1. Ru2Ge3 (space group Pbcn): r2SCAN CBM effective mass 1.90 m0
2. UTlF5 (space group P2_1/c): r²SCAN+U NN U–F separation 2.16 Å, NN Tl–F separation 2.74 Å
3. Ir6MnV (space group P4/mmm): r2SCAN modulus of the manganese nuclear quadrupole coupling e²Qq/h 7.36 MHz, highest ν_NQR(Mn) 2.21 MHz
4. InKCs2H6 (space group Fm-3m): r2SCAN CBM effective mass 0.38 m0
5. Pd6ZrSc5 (space group Immm): r2SCAN average net Bader charge per Sc atom 1.60 e, average net Bader charge per Zr atom 1.62 e, average net Bader charge per Pd atom -1.60 e
6. Al2Ba4NaB8O18Cl3 (space group P4_2nm): r2SCAN V/N 13.9 Å³ per atom; vs experimental value: volume = 13.74 Å³/atom (293 K, diffraction)
7. Cs8H5F3 (space group R-3m): r²SCAN+rVV10 computed electronic band gap 2.87 eV
8. Al4Au3MgBa2 (space group P-4m2): r2SCAN bare conduction-electron plasma energy Ep 4.01 eV, smallest eigenvalue of the unscreened plasma frequency tensor 2.93 eV, first (lowest) plasmon energy 11.13 eV, quasi-static Q_LSPR (−ε1/ε2) at 633 nm 0.38, solar-weighted absorptance of an optically thick sample 38 %, daylight transmittance of a 10 nm film 31 %
9. TcCdAc2O6 (space group C2/m): r2SCAN electron effective mass along an axis tilted 26 degrees from [101] 2.1 m0, electron effective mass along b 3.2 m0, electron effective mass along an axis tilted 9 degrees from [10−1] 3.5 m0
10. Zr3RuAl3Si2 (space group P-62m): r2SCAN ε″ (interband, 0.5 eV) 51, ε″ (interband, 0.75 eV) 37, ε″ (interband, 1 eV) 34, ε″ (interband, 1.25 eV) 22, ε″ (interband, 1.5 eV) 20, ε″ (interband, 2 eV) 21
11. IrHfBa2O6 (space group Fm-3m): r2SCAN computed band gap of the insulating spin channel 2.71 eV
12. ZnNiLa (space group C2/m): r2SCAN NN Ni–Zn separation 2.46 Å, NN La–Ni separation 2.64 Å